{"compound": "RuVAs", "space_group": "F-43m, #216", "method": "r²SCAN", "formation energy [eV/atom]": -0.46}
{"compound": "Co4Rh5Pt", "space_group": "Amm2", "method": "r²SCAN", "largest atomic moment [μB]": 2.23, "magnetisation [T]": 1.17, "size of the spin polarisation at Fermi level [%]": 8, "lead of parallel spins over the best other order [meV per magnetic atom]": 74}
{"compound": "Co2IrSn", "space_group": "R-3m", "method": "r²SCAN", "remark": "the magnetic order is undecided", "largest atomic moment [μB]": 2.10, "magnetisation [T]": 0.74, "size of the spin polarisation at Fermi level [%]": 50, "lead of parallel spins over the best other order [meV per magnetic atom]": 0.0}
{"compound": "Co₇H", "space_group": "R-3m, #166", "method": "r²SCAN", "largest atomic moment [μB]": 1.99, "magnetisation [T]": 1.88, "size of the spin polarisation at Fermi level [%]": 69, "lead of parallel spins over the best other order [meV per magnetic atom]": 17}
{"compound": "Mn₂N₃", "space_group": "Pbca, #61", "method": "r²SCAN", "formation energy [eV/atom]": 0.03}
{"compound": "Al₂Co", "space_group": "C2/c, #15", "system": "spin-unpolarized", "method": "r²SCAN", "formation energy [eV/atom]": -0.34}
{"compound": "BiGaO₅C", "space_group": "P2₁2₁2₁, #19", "method": "r2SCAN+rVV10", "magnetic moment [μB/atom]": 0.00}
{"compound": "Mo₄Si", "space_group": "I4/mmm, #139", "method": "r²SCAN", "magnetic moment [μB/atom]": 0.00}
{"compound": "Li₂KCs₂I₅", "space_group": "Pnma, #62", "system": "compare: mixture", "method": "RPBE", "band gap in RPBE [eV]": 3.83}
{"compound": "MoLiO₂", "space_group": "I4₁/amd, #141", "method": "r2SCAN+U", "density [g/cm³]": 5.65, "energy above competing phases [meV/atom]": -37}
{"compound": "MgB₂O₄", "space_group": "Pccn, #56", "method": "r²SCAN", "magnetic moment [μB/atom]": 0.00}
{"compound": "BaBiSbSe2", "space_group": "P3m1", "method": "r²SCAN", "density [g/cm³]": 6.27, "energy above competing phases [meV/atom]": 65, "cohesive energy [eV/atom]": 3.44, "states at Fermi level [per eV per atom]": 0.08}
{"compound": "B₂O₃", "space_group": "Cmcm, #63", "system": "spin-unpolarized", "method": "r2SCAN+rVV10", "computed least direct gap [eV]": 6.55}
{"compound": "Rb2BaTe2O8", "space_group": "R-3m", "method": "r²SCAN", "formation energy [eV/atom]": -1.69}
{"compound": "LaBaO₂", "space_group": "P-3m1, #164", "method": "r²SCAN", "volume [Å³/atom]": 22.2}
{"compound": "In₂YLa", "space_group": "Fm-3m, #225", "method": "r²SCAN", "density [g/cm³]": 6.61, "energy above competing phases [meV/atom]": 28, "cohesive energy [eV/atom]": 3.83, "states at Fermi level [per eV per atom]": 0.47}
{"compound": "MgSO₃·5H₂O", "space_group": "P1, #1", "method": "r2SCAN+rVV10", "shear modulus [GPa]": 11, "Young's modulus [GPa]": 29}
{"compound": "Ag2RuCO2F6", "space_group": "P-1", "method": "r²SCAN", "volume [Å³/atom]": 16.4}
{"compound": "Al₃O₄", "space_group": "C2/m, #12", "method": "r²SCAN", "density [g/cm³]": 3.36, "energy above competing phases [meV/atom]": 54, "cohesive energy [eV/atom]": 6.26, "states at Fermi level [per eV per atom]": 0.03}
{"compound": "NiCo₂V₃Si₃", "space_group": "Amm2, #38", "system": "(131) face", "method": "r²SCAN", "surface energy [J/m2]": 2.37}
{"compound": "SnFeMgO₄", "space_group": "P4₁22, #91", "method": "r2SCAN+U", "largest atomic moment [μB]": 3.33, "magnetisation [T]": 0.00, "lead of parallel spins over the best other order [meV per magnetic atom]": -4}
{"compound": "NbGdSiN₄", "space_group": "C2/c, #15", "method": "r²SCAN", "largest atomic moment [μB]": 6.89, "magnetisation [T]": 0.00, "lead of parallel spins over the best other order [meV per magnetic atom]": -2}
{"compound": "Ag2Ir2O5", "space_group": "P21/c", "method": "r²SCAN", "volume [Å³/atom]": 11.7}
{"compound": "Al₃Mn₄Mo₃Sc₂C₆", "space_group": "P-62m, #189", "method": "r²SCAN", "formation energy [eV/atom]": -0.31}
{"compound": "Cu₄BiO₃", "space_group": "P4/nbm, #125", "method": "r2SCAN+rVV10", "magnetic moment [μB/atom]": 0.00}
{"compound": "Mg2CdTe3", "space_group": "Cc", "method": "GW (G₀W₀@HSE06)", "computed band gap [eV]": 3.38}
{"compound": "Ag₅Nb₃", "space_group": "P2₁/m, #11", "method": "r²SCAN", "volume [Å³/atom]": 17.6}
{"compound": "Rh₄RuY₅H₃₀", "space_group": "C2/m, #12", "method": "r²SCAN", "remark": "the magnetic order is undecided", "largest atomic moment [μB]": 0.47, "magnetisation [T]": 0.03, "size of the spin polarisation at Fermi level [%]": 61, "lead of parallel spins over the best other order [meV per magnetic atom]": 0.0}
{"compound": "WGa₂CaTe₆", "space_group": "P-31m, #162", "method": "r²SCAN", "volume [Å³/atom]": 31.7}
{"compound": "Ir2SiO7", "space_group": "P2", "method": "r2SCAN+rVV10", "remark": "the magnetic order is undecided", "largest atomic moment [μB]": 0.57, "magnetisation [T]": 0.06, "size of the spin polarisation at Fermi level [%]": 2, "lead of parallel spins over the best other order [meV per magnetic atom]": 0.0}
{"compound": "CuO", "space_group": "Pbcm, #57", "method": "r2SCAN+U+rVV10", "volume [Å³/atom]": 9.9, "experiment": "CuO (C2/c): volume 10.13 Å³/atom (diffraction)"}
{"compound": "AgSiTe2", "space_group": "Pc", "method": "r2SCAN+rVV10", "volume [Å³/atom]": 29.6}